1. Sc3TiN4 (space group P2/c): MACE-MPA-0 (machine-learned potential) volume per atom 11 Å³ per atom
2. Pt₃Te₂ (platinum telluride) (space group R32, #155), under biaxial strain of +0.75% in the (112̄0) plane: PET-OMat-S (machine-learned potential) volume per atom 22 Å³ per atom
3. CaFeSb₂ (calcium iron antimonide) (space group P4/nmm, #129): r2SCAN meta-GGA volume per atom 25 Å³ per atom
4. CoBiO3 (space group Pm-3m): PET-OMat-S (machine-learned potential) volume per atom 11 Å³ per atom
5. BaPb2Te3 (space group P-3m1): AM05 volume per atom 37 Å³ per atom
6. ZrPd5Ag2 (space group I4/mmm): LAK volume per atom 17 Å³ per atom
7. Ti2InN (space group R-3m): r2SCAN+rVV10 volume per atom 14 Å³ per atom
8. C₂N₂S₃ (space group Pnma, #62), at 2 GPa: rVV10 volume per atom 17 Å³ per atom; vs experiment: C2N2S3 (Pnma) at ambient pressure: volume = 20.20 Å³/atom (diffraction)
9. CaZn₂O₃ (calcium zinc oxide) (space group Immm, #71), at 5 GPa: optB88-vdW volume per atom 11 Å³ per atom
10. GST124 (GeSb₂Te₄) (space group I4̄m2, #119): DFT (PBEsol) volume per atom 31 Å³ per atom
11. Pb₂Zn₅S₇ (lead zinc sulfide) (space group R3m, #160): DFT (PBEsol) volume per atom 22 Å³ per atom
12. Ca₃PdGa₃Ge₂ (calcium palladium gallium germanide) (space group P6̄2m, #189), under biaxial strain of +2% in the (0001) plane: DFT (PBEsol) volume per atom 20 Å³ per atom